Compound; Space group; Case; Method; Volume [A^3/atom]; observed
tetragonal In2O2Te; I4/mmm, No. 139; -; hybrid DFT (HSE06); 17.5; -
monoclinic HgPbZn2S3Se; Cm, No. 8; -; hybrid DFT (HSE06); 26.6; -
CaBiSe2Br; C2/m; +0.75% biaxial strain in the (001) plane; DFT (r2SCAN); 31.1; -
monoclinic CoIn; C2/m, No. 12; -; PET-OMat-S (machine-learned potential); 16.9; -
Sb4GaN4As; I-4m2; -; DFT (r2SCAN); 18.5; -
monoclinic Zr2S2SeTe; Cm, No. 8; -; r2SCAN+rVV10; 25.9; -
triclinic C20H16Br2; P-1, No. 2; -; HSE06+D3; 10.7; volume 10.60 Å³/atom (133 K, diffraction)
hexagonal HfZr5O6; P-62m, No. 189; -; DFT (r2SCAN); 12.8; -
monoclinic Rb2SrSn2S4; C2/m, No. 12; -1% biaxial strain in the (001) plane; PET-OMAD-S (machine-learned potential); 29.0; -
trigonal Hf2Sn3S4Se6; P3m1, No. 156; -0.75% biaxial strain in the (0001) plane; PET-OMat-S+D3(BJ) (machine-learned potential); 23.8; -
tetragonal MnFePtNi9; P4mm, No. 99; -1.2% biaxial strain in the (001) plane; DFT-PBEsol; 10.9; -
tetragonal CaPt2As; I-42d, No. 122; -; hybrid DFT (HSE06); 25.3; -
rhombohedral BaLa2Fe; R-3m, No. 166; -; vdW-DF-cx; 32.8; -
orthorhombic C5H5NO3; Pnma, No. 62; at 2 GPa; SevenNet-0+D3(BJ) (machine-learned potential); 8.7; C5H5NO3 (Pnma) at ambient pressure: volume 10.29 Å³/atom (293 K, diffraction)
Sc4Pd3In; R-3m; -; OFR2; 18.6; -
orthorhombic Mn2HfTeO8; Cmmm, No. 65; no spin; mBEEF; 10.6; -
orthorhombic GaSc3N4; Imm2, No. 44; -; PET-MAD-S 1.6 (machine-learned potential); 12.8; -
orthorhombic Ta2W3Sn; Cmmm, No. 65; -; DFT-PBEsol; 16.9; -
A15 Cr3Rh; -; +1% biaxial strain in the (001) plane; DFT (r2SCAN); 12.3; -
tetragonal HfFeIr2Co2Al2; P-4m2, No. 115; -; DFT-PBEsol; 13.4; -
orthorhombic Cr2Ru3Rh3Cd4; Pmmm, No. 47; -; DFT-PBEsol; 14.9; -
monoclinic C13H10N4S5; C2, No. 5; at 1 GPa; PET-OMat-S+D3(BJ) (machine-learned potential); 11.3; -
orthorhombic Co2Pd2Pt3; Imm2, No. 44; -; PET-OMat-S (machine-learned potential); 14.4; -
monoclinic Ag2SnSbSe4; P2/m, No. 10; -1.2% biaxial strain in the (001) plane; PET-MAD-S 1.6 (machine-learned potential); 23.3; -